{"compound": "BOF", "space_group": "I-4", "method": "r2SCAN0", "calculated least direct gap [eV]": 9.92, "density [g/cm³]": 1.73, "energy above competing phases [meV/atom]": 9}
{"compound": "BaZnIn", "space_group": "P6_3/mmc", "method": "DFT (r2SCAN)", "net moment [μB/atom]": 0.20}
{"compound": "6H-TlNiF3", "method": "DFT (r2SCAN)", "volume [Å³/atom]": 14.1}
{"compound": "Hf2FeNi", "space_group": "Fm-3m", "system": "no spin", "method": "DFT (r2SCAN)", "volume [Å³/atom]": 15.5}
{"compound": "pyrite-type OsSe2", "method": "DFT (PBE)", "volume [Å³/atom]": 18.1, "experiment": "volume = 17.52 Å³/atom (diffraction)"}
{"compound": "Lu4V3ReO14", "space_group": "R-3m", "method": "r2SCAN+U", "energy above competing phases [meV/atom]": 46}
{"compound": "BiSI", "space_group": "I4_1md", "method": "hybrid DFT (HSE06)", "calculated band gap [eV]": 2.48, "experiment": "BiSI (Pnma): band gap = 1.59 eV"}
{"compound": "LaAl", "space_group": "Cmcm", "method": "the RPA on formation and cohesion (on PBEsol's orbitals)", "formation energy by the RPA [eV per atom]": -0.44}
{"compound": "IrF3", "space_group": "R-3c", "method": "r2SCAN+rVV10", "volume [Å³/atom]": 11.8, "experiment": "volume = 12.13 Å³/atom (diffraction)"}
{"compound": "GdGa", "space_group": "Cmcm", "method": "DFT (r2SCAN)", "bulk modulus [GPa]": 67}
{"compound": "NaSrTc2O6", "space_group": "I-42m", "method": "DFT (r2SCAN)", "largest atomic moment [μB]": 1.09, "magnetisation [T]": 0.00, "size of the spin polarisation at Fermi level [%]": 0.0, "lead of parallel spins over the best other order [meV per magnetic atom]": -259}
{"compound": "(SOCl2)2(Cl2)", "space_group": "P2/c", "method": "r2SCAN+D4", "energy of formation [eV/atom]": -0.57}
{"compound": "CsMoP2Te7", "space_group": "C2", "method": "DFT (r2SCAN)", "largest atomic moment [μB]": 2.03, "magnetisation [T]": 0.00, "lead of parallel spins over the best other order [meV per magnetic atom]": -23}
{"compound": "CsNaV2O6", "space_group": "C2/c", "method": "DFT (r2SCAN)", "density [g/cm³]": 3.51, "energy above competing phases [meV/atom]": 10, "cohesive energy [eV/atom]": 5.33}
{"compound": "Nb2Te2I3Cl3", "space_group": "P-1", "method": "r2SCANh", "band gap by r2SCANh [eV]": 1.59}
{"compound": "MnFe7N", "space_group": "I-4m2", "method": "DFT (r2SCAN)", "volume [Å³/atom]": 11.5}
{"compound": "tetragonal KN3", "method": "G0W0 with the Bethe-Salpeter equation (from r2SCAN)", "calculated optical gap by G0W0 and the Bethe-Salpeter equation [eV]": 4.81, "energy of the lowest direct exciton by G0W0 and the Bethe-Salpeter equation [eV]": 4.81, "calculated binding energy of the exciton that the optical gap counts [eV]": 3.02}
{"compound": "K2CuCdF6", "space_group": "P4/mmm", "method": "DFT (r2SCAN)", "density [g/cm³]": 4.11, "energy above competing phases [meV/atom]": 38, "cohesive energy [eV/atom]": 3.70}
{"compound": "Ti2ZnB2", "space_group": "Pmmm", "method": "DFT (r2SCAN)", "density [g/cm³]": 5.42, "energy above competing phases [meV/atom]": 20, "cohesive energy [eV/atom]": 5.41, "states at Fermi level [per eV per atom]": 0.21}
{"compound": "GdPt3", "space_group": "Pm-3m", "method": "DFT (r2SCAN)", "density [g/cm³]": 17.64, "energy above competing phases [meV/atom]": -36, "cohesive energy [eV/atom]": 6.27, "states at Fermi level [per eV per atom]": 0.69}
{"compound": "ordered Rb1.5Li1.5Sb", "space_group": "R-3m", "method": "r2SCAN+rVV10", "energy of formation [eV/atom]": -0.60}
{"compound": "CuMnF5", "space_group": "C2/c", "method": "DFT (r2SCAN)", "density [g/cm³]": 4.01, "cohesive energy [eV/atom]": 4.02, "states at Fermi level [per eV per atom]": 0.152}
{"compound": "NiTaS2", "space_group": "Pnma", "system": "spin-unpolarized", "method": "DFT (r2SCAN)", "volume [Å³/atom]": 15.8}
{"compound": "Ba4AsCl5", "space_group": "Immm", "method": "r2SCAN+rVV10", "volume [Å³/atom]": 35.8}
{"compound": "K2SnAs2S6", "space_group": "P-3", "method": "an optimally tuned hybrid with spin-orbit coupling", "calculated band gap [eV]": 2.32, "experiment": "band gap = 1.89 eV (powder, diffuse reflectance)"}
{"compound": "NaYRuH6", "space_group": "F-43m", "method": "DFT (r2SCAN)", "volume [Å³/atom]": 9.5}
{"compound": "SnGe2As3", "space_group": "Cm", "method": "optB86b-vdW", "energy of formation [eV/atom]": -0.01}
{"compound": "CsSr2Cl5", "space_group": "Imm2", "method": "r2SCAN+rVV10", "centre of the filled Cs p states [eV]": -5.93, "height of the Cl p band's lower edge above the Cs p band's upper edge [eV]": 3.82}
{"compound": "Gd2Co17", "space_group": "R-3m", "method": "DFT (r2SCAN)", "bulk modulus [GPa]": 157}
{"compound": "CsNbCl6", "space_group": "R-3m", "method": "hybrid DFT (HSE06)", "calculated band gap [eV]": 3.00}
{"compound": "SrRh6As4", "space_group": "P-6m2", "method": "DFT (r2SCAN)", "density [g/cm³]": 9.57, "energy above competing phases [meV/atom]": 11, "cohesive energy [eV/atom]": 4.85, "states at Fermi level [per eV per atom]": 0.48}
{"compound": "NiFeO2(OH)", "space_group": "R3m", "method": "r2SCAN+rVV10", "energy of formation [eV/atom]": -1.36}